Simulation summary

With GGA-PBE, we obtain for CrW2O9 (Cmmm) an average volume per atom of 13.4 Å^3/atom.
Calculations on Nb4Ta2CN2 (C2) (uniaxial [001] strain of -0.5%) with GGA-PBE yield an average volume per atom of 13.6 Å^3/atom.
Calculations on chalcopyrite TlCuSe2 with GGA-PBEsol yield an average volume per atom of 25.2 Å^3/atom. In the lab, it shows a volume of 24.81 Å³/atom (diffraction).
Calculations on Zr2SrBaO6 (Fm-3m) with GGA-PBEsol yield an average volume per atom of 14.4 Å^3/atom.
With PET-OMat-S (machine-learned potential), we obtain for Os2ScY4Mg (R-3m) an average volume per atom of 22.5 Å^3/atom.
With GGA-PBEsol, we obtain for SnCs2I6 double perovskite ((001)-plane biaxial strain: -3%) an average volume per atom of 41.7 Å^3/atom. When unstrained SnCs2I6 (Fm-3m) is measured, the volume is 43.67 Å³/atom (293 K, diffraction).
With GGA-PBEsol, we obtain for SrCaHf2O6 (I-42m) an average volume per atom of 13.1 Å^3/atom.
With PBE+D3(BJ), we obtain for W2O3S3 (Cmm2) (uniaxial [010] strain of +0.5%) an average volume per atom of 22.3 Å^3/atom.
With DFT-LDA, we obtain for Sn2Ag3In2 (C2/m) an average volume per atom of 20.8 Å^3/atom.
Calculations on W2MoS9 (Cmmm) with GGA-PBE yield an average volume per atom of 28.2 Å^3/atom.
With MACE-MPA-0 (machine-learned potential), we obtain for CSiO4 (R-3m) an average volume per atom of 13.5 Å^3/atom.
With DFT-LDA, we obtain for MoNbS3Se (P3m1) an average volume per atom of 18.2 Å^3/atom.
With GGA-PBE, we obtain for B2AsSb (P-4m2) an average volume per atom of 16.0 Å^3/atom.
Calculations on Cd2SbNbAs4 (Pmm2) with PET-OMAD-S+D3(BJ) (machine-learned potential) yield an average volume per atom of 26.5 Å^3/atom.
Calculations on Sc3InN4 (Pm-3m) with MACE-MPA-0 (machine-learned potential) yield an average volume per atom of 11.8 Å^3/atom.
Calculations on ordered Ga0.75Al0.25As (P-4m2) with r²SCAN yield an average volume per atom of 22.8 Å^3/atom.